Calculated properties

monoclinic YNbO₄(0 0 1) surface [P2/c], film 10.6 angstroms in thickness by DFT-PBE → computed smallest direct gap 3.580 eV [experiment: bulk YNbO4 (monoclinic fergusonite, C2/c): band gap = 4.55 eV (powder, UV-vis diffuse reflectance)]
orthorhombic CaCdF₄(1 0 0) surface [Pmmn], film 3.9 angstroms in thickness by PBEsol+D3 → computed smallest direct gap 4.245 eV
ZrTiO4 [Pmma] by RPBE → computed smallest direct gap 2.213 eV [experiment: ZrTiO4 (alloy, Pbcn): band gap = 3.65 eV (diffuse reflectance at room temperature)]
B1 SrTe(1 1 0) surface, film 9.4 angstroms in thickness by HSE06@PBE → computed smallest direct gap 2.571 eV [experiment: bulk SrTe (Fm-3m): smallest direct gap = 3.6 eV (optical spectroscopy)]
orthorhombic Cd₃SSeTe(1 0 0) surface [Imm2], film 8.9 angstroms in thickness by DFT-PBEsol → computed smallest direct gap 1.106 eV
stibnite (Sb₂S₃) by PBE+D3(BJ) → computed smallest direct gap 1.204 eV [experiment: smallest direct gap = 1.72 eV (single crystal, optical absorption)]
2H beta-GaSe, atomically thin sheet, 1 layer thick by MS2 → computed smallest direct gap 2.575 eV [experiment: bulk GaSe (P63/mmc): smallest direct gap = 1.97 eV (powder, diffuse reflectance)]
In3Al2P2As3 [R3m], (11-20) surface, 8.3 Å film by DFT-HSE06 → computed smallest direct gap 2.118 eV
Sb2O2BrI [P4mm], sheet, 1 layer by RPBE+D3 → computed smallest direct gap 1.844 eV
trigonal Sn₂SiGe₃(112̄0) surface [P3m1], slab thickness 4.2 Å, H-passivated by rev-vdW-DF2 → computed smallest direct gap 2.058 eV
ZnF₂, (001) thin film, roughly 8 angstroms thick by HSE06@PBE → computed smallest direct gap 6.159 eV
tetragonal MgZnO₂(1 1 0) surface [P4/mmm], film 6.4 angstroms in thickness by PBE0@PBE → computed smallest direct gap 4.713 eV [experiment: MgZnO2 (alloy, P63mc): band gap = 4.5 eV (film)]
LaY3O6 [P3m1], (11-20) surface, 7.4 Å film by DFT-PBE → computed smallest direct gap 3.279 eV
trigonal InAlN₂(112̄0) surface [P3m1], film 5.0 angstroms in thickness by DFT-PBE → computed smallest direct gap 0.653 eV [experiment: Al0.5In0.5N (alloy, wurtzite, P63mc): optical gap = 2.56 eV (film, sputtered on sapphire, degenerate n-type 10^20-10^21 cm-3, Burstein-Moss shifted)]
trigonal Cd₂SSe(112̄0) surface [P3m1], film 6.3 angstroms in thickness by DFT-HSE06 → computed smallest direct gap 2.865 eV
trigonal CaZn₂P₂ [P3̄m1] by DFT-HSE06 → computed smallest direct gap 1.825 eV
trigonal LaYO₃(112̄0) surface [P3m1], film 5.7 angstroms in thickness by HSE06@PBE → computed smallest direct gap 4.007 eV
monoclinic In₂Al₂N₃P(0 1 0) surface [Cm], film 5.3 angstroms in thickness by DFT-r2SCAN → computed smallest direct gap 1.132 eV
orthorhombic GeSiO₄(0 1 0) surface [Cmmm], film 12.3 angstroms in thickness by DFT-r2SCAN → computed smallest direct gap 3.178 eV
tetragonal Sr₂HfSnO₆ [I4/m] by HSE06@PBE → computed smallest direct gap 6.007 eV
rhombohedral CaCl₂ [R3̄m], atomically thin sheet, 5-layer by HSE06@PBE → computed smallest direct gap 7.027 eV [experiment: bulk CaCl2 (Pnnm): band gap = 10.5 eV (single crystal, XPS and quantum yield)]
rhombohedral BiSbTe₃ [R3m], atomically thin sheet, 3-layer by DFT (LDA) → computed smallest direct gap 0.358 eV
Mg5Se2Te3 [C2/m], (100) surface, 9.2 Å film by DFT-r2SCAN → computed smallest direct gap 2.102 eV
wurtzite LiBr [P63mc], (10-10) surface, 7.2 Å film by DFT-PBE → computed smallest direct gap 5.028 eV [experiment: bulk LiBr (Fm-3m): band gap = 7.6 eV]